formula & symmetry & theory & result & measured \\
\hline
magnesium aluminum oxide spinel & - & r²SCAN & highest vibrational frequency at Γ including longitudinal-transverse optical splitting 855 cm⁻¹ & - \\
h-lutetium manganite & No. 185 & BEEF-vdW & ΔHf -2.71 eV/atom & - \\
zircon-type ytterbium orthovanadate & - & HSE06+D3 & calculated energy band gap 4.62 eV & band gap 3.79 eV (optical absorption) \\
Zr2Ga & No. 140 & PBE+D3 & ΔHf -0.51 eV/atom & formation enthalpy -160 kJ/mol (give or take 0.022, by direct synthesis calorimetry) \\